Computed values

* MoCu2Cl6 in #146, isolated sheet, 2 ML: rVV10 magnetic moment 0.22 Bohr magnetons per atom
* ordered Rb2S0.5Se0.5 (101) in #123, t_film = 4.5 Å: PET-OMat-S+D3(BJ) (machine-learned potential) E_surf 0.23 J m-2
* NiRh4La2As3 in #21, substitutional Pb impurity at the As site (Pb_As) (4-fold site), site fraction 1/9: AM05 (remark: doubtful: it includes the strain energy of another functional's geometry) ΔE_sub 2.18 eV
* titanium(IV) oxide (TiO2), thin (001)-oriented layer, thickness ≈ 7 Å, Hf substituted for the outermost Ti: DFT-PBEsol ionization energy 4.65 eV
* γ′-trinickel aluminide in #221: r²SCAN+rVV10 density of states within about 0.4 eV of the Fermi energy 0.607 states/eV per atom, spin polarization around the Fermi energy -50.68 %, largest local spin magnetic moment μ_spin 0.346 μB [experiment: ordered moment 0.075 μB (cubic Cu3Au type (L1_2), for Ni, magnetisation)]
* Al4AgAu3Sr2 in #21: DFT-r2SCAN length of lattice vector a 6.305 Å, unit-cell parameter b 6.311 Å, unit-cell parameter c 10.71 Å
* Ti4Co7Ge6 in Im-3m, Zn substituting for Ge, 1 in 12: HSEsol density of states within about 0.4 eV of the Fermi energy 0.133 states/eV per atom
* BiCa2F in #14: DFT-HSE06 computed Eg (direct) 1.469 eV
* W2TaTi in #216: N12 density of states within about 0.2 eV of the Fermi energy 1.167 states/eV per atom, mean magnitude of the group velocity on the Fermi surface 5.026 10⁵ m/s
* ZrSSe in Pmn21, Te substituting for S (site 2 of 2), 12.5% Te: DD-r²SCANH computed largest energy gap near the Fermi level 1.067 eV, computed occupied-unoccupied gap 1.067 eV [experiment: ZrSSe (P-3m1): band gap 1.46 eV (single crystal, n-type, approximate)]
* AuPt4Cu4 in #44: DFT-r2SCAN average distance d_avg from Cu to the 12 nearest atoms 2.699 Å
* La4Ba2Sb3O2 in #139, neutral O interstitial (O_i), 33-atom supercell, elemental reference states: r²SCAN+D3(BJ) E_f -4.11 eV